Calculated properties

Task: estimate the BLYP result for a rhombohedral Cu₃InO₂(0001) slab (R3̄m) (13.0 Å thick film) (remark: doubtful: it includes the strain energy of another functional's geometry).
Answer: γ_surf -0.04 J/m^2

Q: What does PBE+D3(BJ) give for the (0001) surface of α-Ga2O3 (R-3c) (6.8 Å film)?
A: The ionization potential (IP) is 7.09 eV.

Task: estimate the rSCAN result for P on a lattice site in a sheet of C (P doping level: 3.12%).
Answer: conduction band minimum below the vacuum level 4.18 eV

Task: estimate the PET-OMat-S (machine-learned potential) result for AlCu (P-6m2).
Answer: V/N 13.5 Å³/atom
When AlCu (C2/m) is measured, the volume is 14.03 Å³/atom (diffraction).

Q: What does PBEsol give for tetragonal LiInO (P4/mmm)?
A: The density of states within about 0.2 eV of the Fermi energy is 0.144 states/eV per atom.

Q: What does HSE06@PBE give for rhombohedral ordered Sn₀.₅Ge₀.₅S₀.₅Se₀.₅ (R3m)?
A: The theoretical min. direct gap is 0.288 eV.

Q: What does PBEsol give for Be3Zn3Se3TeS2 (P31m)?
A: The shear sound speed (polycrystalline) is 2.848 km s⁻¹ and the Debye temperature Θ_D from the average sound velocity is 351.5 K.

Q: What does PBE give for a GaCsS₂-mC16(001) slab (5.5 Å thick film)?
A: The theoretical min. direct gap is 2.784 eV.